{"compound": "tetragonal NiCo₄Fe₅", "space_group": "P4/mmm", "system": "(110) surface plane, 5.9 Å thick film", "method": "DFT-PBEsol", "surface energy [J/m²]": 2.55}
{"compound": "tetragonal ZnCdMg₂S₄", "space_group": "I4̄2m", "system": "copper atom occupying a zinc lattice site (Cu_Zn), doped at 1 in 4, biaxially strained by +1.2% in the (001) plane", "method": "DFT (LDA)", "remark": "doubtful: it includes the strain energy of another functional's geometry", "substitution energy [eV]": 2.11}
{"compound": "monoclinic AlInPAs", "space_group": "Cc", "system": "(010) surface plane, 8.2 Å thick film", "method": "SevenNet-l3i5+D3(BJ) (machine-learned potential)", "surface energy [J/m²]": 0.87}
{"compound": "zincblende AlP", "system": "neutral phosphorus-on-aluminum antisite (P_Al), 54-atom supercell", "method": "PBE+D3(BJ)", "remark": "doubtful", "calculated widest gap near the Fermi level [eV]": 0.651, "experiment": "undoped AlP (F-43m): band gap 2.45 eV (300 K, indirect absorption edge)"}
{"compound": "rhombohedral SnPbSe₂", "space_group": "R3̄m", "system": "(112̄0) surface plane, 4.3 Å thick film", "method": "hybrid DFT (HSE06)", "calculated smallest direct gap [eV]": 1.931}
{"compound": "tetragonal Al₄ZnNi", "space_group": "I422", "system": "(100) surface plane, 15.1 Å thick film", "method": "DFT (r2SCAN)", "mean distance to the nearest neighbour [Å]": 2.448, "distance between the film's outermost nuclei [Å]": 13.61, "shortest distance between two atoms [Å]": 2.359}
{"compound": "hexagonal MoSeTe", "space_group": "P6₃mc", "system": "2D slab, 2 monolayers", "method": "r2SCAN+rVV10", "mean electron effective mass [electron masses]": 0.58}
{"compound": "ferroelectric TaLiO₃", "space_group": "R3c", "method": "DFT (LDA)", "volume [Å³ per atom]": 10.2, "experiment": "volume 10.57 Å³/atom (293 K, diffraction)"}
{"compound": "hexagonal Pd₃W₃Si₂Ge", "space_group": "P6̄", "method": "DFT (LDA)", "formation energy [eV per atom]": -0.16}
{"compound": "trigonal Cu₅Co₉", "space_group": "P3m1", "method": "rev-vdW-DF2", "density of states within about 0.4 eV of the Fermi level [states/eV per atom]": 0.915, "spin polarisation near the Fermi level [%]": -52.17, "largest spin moment on one atom [μB]": 1.567}
{"compound": "trigonal Al₂GaAs₃", "space_group": "P3m1", "system": "(112̄0) surface plane, 6.0 Å thick film", "method": "DFT (r2SCAN)", "mean distance to the nearest neighbour [Å]": 2.437, "distance between the film's outermost nuclei [Å]": 4.474, "shortest distance between two atoms [Å]": 2.419}
{"compound": "orthorhombic SnZr₂GeO₈", "space_group": "Immm", "method": "DFT-PBE", "remark": "doubtful: it includes the strain energy of another functional's geometry", "energy of mixing from ZrSnO4 and ZrGeO4 in the Cmmm structure [meV/atom]": 3.592}
{"compound": "CuAl2-type FeZr₂", "system": "(101) surface plane, 6.3 Å thick film", "method": "DFT-PBEsol", "mean distance to the nearest neighbour [Å]": 2.489, "distance between the film's outermost nuclei [Å]": 4.588, "shortest distance between two atoms [Å]": 2.449}
{"compound": "sinoite (Si₂N₂O)", "system": "(010) surface plane, 11.0 Å thick film", "method": "DFT-PBEsol", "mean distance to the nearest neighbour [Å]": 1.653, "distance between the film's outermost nuclei [Å]": 9.717, "shortest distance between two atoms [Å]": 1.608}
{"compound": "rhombohedral TiOF", "space_group": "R3̄m", "method": "DFT-PBEsol", "net magnetic moment [μB per atom]": 0.33}
{"compound": "Na2PdC2", "space_group": "P-3m1", "method": "hybrid DFT (HSE06)", "calculated widest gap near the Fermi level [eV]": 1.467, "calculated gap between filled and empty levels [eV]": 1.467, "experiment": "smallest direct gap 2.09 eV (powder, diffuse reflectance)"}